First-principles data

[DFT-PBEsol] rhombohedral PtCoSi4 (R-3m) (remark: doubtful: it includes the strain energy of another functional's geometry): formation energy = -0.53 eV/atom
[DFT-PBEsol] tetragonal Ba3Zr2SnO9 (P4/mmm), at 3 GPa: cell volume per atom = 14.2 A^3/atom
[DFT-PBE] trigonal RuNi2Ge6 (P-3m1): formation energy = -0.14 eV/atom
[PET-MAD-S 1.6+D3(BJ) (machine-learned potential)] monoclinic ordered Mg0.375Cd0.625Te (Pm): formation energy = -0.74 eV/atom
[GLLB-SC] tetragonal HfZr2O6 (I4/mmm), at 3 GPa: calculated energy band gap = 6.33 eV
[PBEsol+U] cubic Ag3AuCl4 (P-43m): cell volume per atom = 25.4 A^3/atom
[DFT-r2SCAN] rhombohedral Ru2Co2NiSi10 (R3m), +3% biaxial strain in the (0001) plane: a = 3.887 Å, unit-cell edge length c = 47.95 Å, crystal density = 5.238 g/cc, average distance from each atom to its closest neighbor = 2.344 Å, smallest first-neighbour distance of silicon = 2.256 Å, longest Si bond length in the first coordination shell = 2.763 Å
[DFT-PBE] cubic barium metastannate: K0 = 133 GPa; vs experimental value: bulk modulus 176 GPa (cubic perovskite, powder, 300 K, high-pressure synchrotron x-ray diffraction)
[PBE+D3(BJ)] hexagonal NbSn3S8 (P-6m2), on the lattice of NbSn3Se8: average distance from each atom to its closest neighbor = 2.654 Å, ⟨d⟩ from the S site to its 3 NNs = 2.654 Å
[PBE0@PBE] tetragonal GaAl2P3 (I-4m2), -1% biaxial strain in the (100) plane: calculated energy band gap = 2.81 eV
[DFT-r2SCAN] monoclinic ordered CdSe0.75Te0.25 (Cm): a = 14.64 Å, length of lattice vector b = 4.419 Å, unit-cell edge length c = 7.639 Å, crystal density = 5.558 g/cc, average distance from each atom to its closest neighbor = 2.676 Å, ∠(a, c) of the conventional cell = 100.1 deg
[DFT (LDA)] rhombohedral CoCu3Al3 (R3m), +2.4% biaxial strain in the (0001) plane: net spin moment = 0.07 μB/atom